Simulation summary

Fe-Co-Ni-Au compound FeCo<sub>2</sub>Ni<sub>4</sub>Au (space group Pmm2), -2% (100) biaxial strain / GGA-PBEsol / net spin moment 1.01 Bohr magnetons per atom
lanthanum orthoferrite (space group R-3c), under 3 GPa / SCAN / net spin moment 0.80 Bohr magnetons per atom; vs experimental value: LaFeO3 (orthorhombic perovskite, Pnma) at ambient pressure: saturation moment per atom = 0.0088 μB (single crystal, in a saturating field, weak ferromagnetic moment of canted antiferromagnet, bulk)
VTaO4 (space group Cmmm) / r²SCAN / net spin moment 0.33 Bohr magnetons per atom
niobium titanium vanadium sulfide (Nb<sub>2</sub>TiVS<sub>8</sub>) (space group Cm) / r²SCAN / net spin moment 0.16 Bohr magnetons per atom
MnFeCo (space group I4mm) / GGA-PBEsol / net spin moment 2.12 Bohr magnetons per atom
full-Heusler AlCo<sub>2</sub>Cr, +1.5% (111) biaxial strain / LDA / net spin moment 0.75 Bohr magnetons per atom; vs experimental value: unstrained AlCo2Cr (Fm-3m): saturation moment per atom = 0.388 μB
silver chromium nickel oxide (Ag<sub>5</sub>CrNi<sub>4</sub>O<sub>10</sub>) (space group P-1) / r²SCAN / net spin moment 0.45 Bohr magnetons per atom
nickel iridium chloride (NiIrCl<sub>6</sub>) (space group C2), uniaxial [100] strain of -1.5% / PBE+D3(BJ) / net spin moment 0.13 Bohr magnetons per atom
Rh-Co compound RhCo<sub>3</sub> (space group P-6m2) / GGA-PBEsol / net spin moment 0.00 Bohr magnetons per atom
sodium silver chromium fluoride (NaAgCr<sub>2</sub>F<sub>8</sub>) (space group Immm) / HSE / net spin moment 0.50 Bohr magnetons per atom
bismuth cobalt gallium oxide (Bi<sub>2</sub>Co<sub>2</sub>Ga<sub>2</sub>O<sub>9</sub>) (space group Pbam) / r²SCAN / net spin moment 0.00 Bohr magnetons per atom
Ti3VO8 (space group P-4m2), at 7.5 GPa / LAK / net spin moment 0.08 Bohr magnetons per atom
Co-Ni compound CoNi (space group P6<sub>3</sub>/mmc), constrained to the CoCu lattice / LDA / net spin moment 1.16 Bohr magnetons per atom; vs experimental value: unstrained Co0.5Ni0.5 (alloy, Fm-3m): saturation moment per atom = 1.14 μB
molybdenum iron cobalt boride (Mo<sub>6</sub>Fe<sub>4</sub>Co<sub>2</sub>B) (space group Fd-3m) / GGA-PBE / net spin moment 0.08 Bohr magnetons per atom
vanadium monoselenide (space group Fm-3m), starting from the halite prototype / LDA (remark: not the ground state) / net spin moment 1.35 Bohr magnetons per atom
chromium niobium nitride (CrNb<sub>2</sub>N<sub>3</sub>) (space group I4/mmm) / GGA-PBE (remark: not the ground state) / net spin moment 0.46 Bohr magnetons per atom
Ti3MoRuCo (space group P4mm), +0.5% biaxial strain in the (001) plane / GGA-PBE / net spin moment 0.05 Bohr magnetons per atom
barium manganite (space group P6<sub>3</sub>mc), under biaxial strain of +1.5% in the (0001) plane, other dimensions fixed / GGA-PBEsol / net spin moment 0.60 Bohr magnetons per atom
nickel titanium tin oxide (Ni<sub>4</sub>TiSnO<sub>8</sub>) (space group F-43m) / r²SCAN (remark: not the ground state) / net spin moment 0.57 Bohr magnetons per atom
FeCo2Ni3 (space group C2/m), at 20 GPa / LDA / net spin moment 1.21 Bohr magnetons per atom
gadolinium yttrium bromide (GdYBr<sub>6</sub>), freestanding sheet, +1% in-plane biaxial strain / HSE / net spin moment 0.88 Bohr magnetons per atom
W-Co-Al compound W<sub>2</sub>CoAl<sub>5</sub> (space group P4/mmm) / r²SCAN / net spin moment 0.24 Bohr magnetons per atom
fct iron platinum, -0.8% (001) biaxial strain / LDA / net spin moment 1.58 Bohr magnetons per atom; vs experimental value: unstrained FePt (P4/mmm): net moment = 1.7 μB/atom
cubic perovskite barium ruthenate (space group Pm-3m), under 2 GPa / GGA-PBEsol (remark: doubtful) / net spin moment 0.22 Bohr magnetons per atom; vs experimental value: BaRuO3 (3C cubic perovskite, Pm-3m) at ambient pressure: saturation moment per atom = 0.16 μB
manganese iron nickel phosphide (MnFeNi<sub>2</sub>P<sub>2</sub>) (space group Pmn2<sub>1</sub>), uniaxial [100] strain of +2% / GGA-PBEsol / net spin moment 0.50 Bohr magnetons per atom
Ag2VGeO5 (space group P4/nmm) / r²SCAN / net spin moment 0.11 Bohr magnetons per atom
SiVN<sub>2</sub>F<sub>2</sub> (space group Pm) / LDA+U / net spin moment 0.17 Bohr magnetons per atom
manganese gallium nitride (space group Pm-3m), +0.8% (001) biaxial strain / r²SCAN / net spin moment 1.70 Bohr magnetons per atom
HCrO2 (space group Pm) / GGA-PBEsol / net spin moment 0.00 Bohr magnetons per atom
manganese platinum antimonide (MnPtSb) (space group P4<sub>2</sub>/mmc) / GGA-PBEsol / net spin moment 1.45 Bohr magnetons per atom; vs experimental value: MnPtSb (F-43m): saturation moment per atom = 1.38 μB
barium gadolinium indium telluride (Ba<sub>2</sub>GdInTe<sub>5</sub>) (space group Cmc2<sub>1</sub>) / PBE+U / net spin moment 0.78 Bohr magnetons per atom
SbFeO<sub>3</sub> (space group R3c), shear strain of +1.5% between the [11-20] and [0001] directions / GGA-PBE / net spin moment 0.00 Bohr magnetons per atom